Simulation summary

CaF2-type CoSi2 (1 1 1), 18.4 Å thick | PBE | work function: 5.13 eV [expt.: CoSi2 (Fm-3m): work function = 4.77 eV (photoemission in ultrahigh vacuum)]
iron selenide (FeSe) (space group P4/nmm), two-dimensional (2D) nanosheet, 2 monolayers | revPBE (remark: doubtful) | work function: 4.12 eV [expt.: FeSe (P4/nmm): work function = 5.05 eV (on the (001) face, by laser photoemission, on a cleaved crystal)]
Cu3Al intermetallic (space group P21/m), (0 1 0) facet, 6.7 Å thick | PBEsol | work function: 4.34 eV
HfZrSi2 (space group Pmn21), (100) surface, 3.8 Å film | PW91 | work function: 3.74 eV
niobium tin sulfide (NbSnS4), aluminum-on-tin substitution (Al_Sn) in a sheet, 25% Al-doped | PBEsol | work function: 5.68 eV
Pt2Mo-type VNi2 (space group Immm), (001) surface, 11.3 Å film | r²SCAN | work function: 4.93 eV
rock-salt InN (0 0 1), 9.4 Å thick | PBE (remark: doubtful) | work function: 4.28 eV
C54 TiSi2 (0 0 1) (space group Fddd), 6.3 Å thick | LDA | work function: 3.99 eV [expt.: TiSi2 (Fddd): work function = 4 eV (approximate mid-value of reported values)]
NbSSe (space group Pm), sheet, 2 layers | r²SCAN | work function: 5.97 eV
PtAu (space group P-6m2), (11-20) surface, 5.6 Å film | PBEsol | work function: 5.31 eV
Co (space group Fm-3m), (111) surface, 8.1 Å film | revPBE | work function: 4.84 eV [expt.: Co (fcc, Fm-3m): work function = 5 eV]
Ag (space group R-3m), (0001) surface, 7.0 Å film | PBEsol | work function: 4.73 eV [expt.: Ag (phase not stated): work function = 4.1 eV (adjusted value, contact potential)]